{"compound": "2H-NbSe2", "space_group": "P63/mmc", "system": "+4.5% biaxial strain in the (0001) plane", "method": "r2SCAN+rVV10", "atomic volume [Å³/atom]": 24.2, "observed": "unstrained NbSe2 (P63/mmc): volume = 21.44 Å³/atom (diffraction)"}
{"compound": "Lu4CNO2", "space_group": "I4/mmm, tetragonal", "method": "MACE-MPA-0 (machine-learned potential)", "atomic volume [Å³/atom]": 13.6}